1. PtAu3Al8 (Pm-3m): rMS-RPBEl cell volume per atom 18.1 Å³ per atom
2. Ag1 Ca1 O4 P1 (I-4, #82): vdW-DF-cx E_form -2.13 eV per atom
3. Cu1 Ge1 Zr1 (P-62m, #189): GGA-PBEsol single-crystal elastic constant C33 226.2 GPa, single-crystal elastic constant C44 113.2 GPa, νH 0.274, longitudinal sound velocity vl (polycrystalline) 5.586 km/s, polycrystalline transverse sound velocity 3.119 km/s, Debye temperature derived from elastic moduli 411.6 K
4. Ca1 Cl1 In1 S1 (R3m, #160): HSE calculated minimum direct energy gap 3.248 eV
5. Ca1 Ge1 Pd1 Si2 (I4mm, #107): r²SCAN (remark: without LO-TO splitting) highest-frequency Γ mode without LO–TO splitting 323 cm-1
6. indium niobate (P2/c, #13): r²SCAN (remark: without LO-TO splitting) highest-frequency Γ mode without LO–TO splitting 807 cm-1 [observed: highest zone-centre phonon 817 cm⁻¹ (powder, Raman spectroscopy)]
7. As1 Cs2 F6 Rb1 (Fm-3m, #225): DFT-LDA cell volume per atom 19.0 Å³ per atom
8. As4O2S2TeSe (Cm): rVV10 (remark: without LO-TO splitting) highest-frequency Γ mode without LO–TO splitting 594 cm-1
9. Ge1 S4 Sc2 (R3m, #160): rVV10 (remark: doubtful: the gap is so narrow that the bands may be inverted) direction-averaged hole mass mh (harmonic mean) 1.053 mₑ
10. Rb3BAs2 (C2/c), at 4.5 GPa: MS0 calculated minimum direct energy gap 2.150 eV
11. Cu1 Mo1 Ti2 (Fm-3m, #225): HSE density of states within about 0.2 eV of the Fermi energy 0.626 states/eV per atom, average Fermi velocity 4.168 10⁵ m/s
12. Pd3Cu5 (Cmmm): r2SCAN+SOC calculated bandgap 0.00 eV